crystal	symmetry	system	functional	remark	result	lab value
α-Si3N4	P31c	B atom occupying a Si lattice site (B_{Si}) (site 2 of 2), 1 in 12	PBE	doubtful	M_tot per cell 0.486 Bohr magnetons; largest local spin magnetic moment μ_spin 0.070 Bohr magnetons	-
Mg3Cd3Te5Se	Cm	-	PBE	-	volumetric mass density 4.567 g/cm3; mean nearest-neighbor separation 2.748 Å; unit-cell parameter a 7.935 Å; unit-cell edge length b 13.77 Å; c 7.504 Å; angle β between the conventional lattice vectors a and c 90.06 °	-
SnBiSbTe4	R3m	two-dimensional (2D) nanosheet, 2 layers	r2SCAN+rVV10	doubtful: it includes the strain energy of another functional's geometry	energy of cleavage 0.3 J/m²	-
MoSiC2	P3m1	P atom occupying a C lattice site (P_{C}) (site 4 of 6), 1 in 24	PBEsol	-	ΔE_sub -1.1 eV	-
titanium molybdenum silicide (TiMoSi4)	P2/c	(001) surface plane, 5.9 Å film	PBEsol	-	mean nearest-neighbor separation 2.456 Å; vertical distance between the film's topmost and bottommost nuclei 4.667 Å; smallest interatomic separation 2.404 Å	-
cubic GaAs	-	-	CHGNet 0.3.0 (machine-learned potential)	-	Voigt–Reuss–Hill shear modulus 7.00 GPa; Hill Young's modulus E_H 17.95 GPa; elastic modulus C11 22.33 GPa; elastic modulus C12 9.47 GPa; elastic modulus C44 7.41 GPa; polycrystalline Poisson's ratio ν (Hill average) 0.282	shear modulus = 46.6 GPa, Young's modulus = 124 GPa, C11 = 118.77 GPa (β-ZnS type, single crystal, 298 K), C12 = 53.84 GPa (zincblende, single crystal, 298 K, adiabatic), C44 = 59.4 GPa (zincblende, single crystal, pure), Poisson's ratio = 0.24
zirconium sulfide (ZrS2)	-	two-dimensional (2D) nanosheet, under -0.75% of biaxial strain in its plane	r2SCAN	-	calculated largest gap near E_F 1.332 eV; calculated energy separation between the highest filled and lowest empty states 1.332 eV	-
MgLiSn intermetallic	F-43m	(110) surface plane, 6.7 Å film	PBEsol	-	DOS within ~0.2 eV of E_F 0.642 states/eV per atom	-
ordered WS1.25Se0.75	Cm	two-dimensional (2D) nanosheet, 2 layers	PBE+D3(BJ)	-	mean nearest-neighbor separation 2.439 Å; out-of-plane distance between the outermost atoms 9.499 Å; average spacing between neighboring layers 6.191 Å	-
MoSeTe	P-3m1	-	MACE-MPA-0+D3(BJ) (machine-learned potential)	-	volume 22 Å3/atom	-
lonsdaleite Ge	-	Si on a lattice site (Si_{Ge}), 1 in 36	AM05	-	calculated energy separation between the highest filled and lowest empty states 0.000 eV	-
magnesium cadmium zinc oxide (MgCdZn4O6)	Cm	neutral vacancy on the Zn sublattice (V_{Zn}) (site 1 of 4), 36-atom cell	PBE	-	average outward relaxation of the first-neighbor shell around the defect 0.328 Å; largest displacement magnitude among host-lattice atoms 0.401 Å	-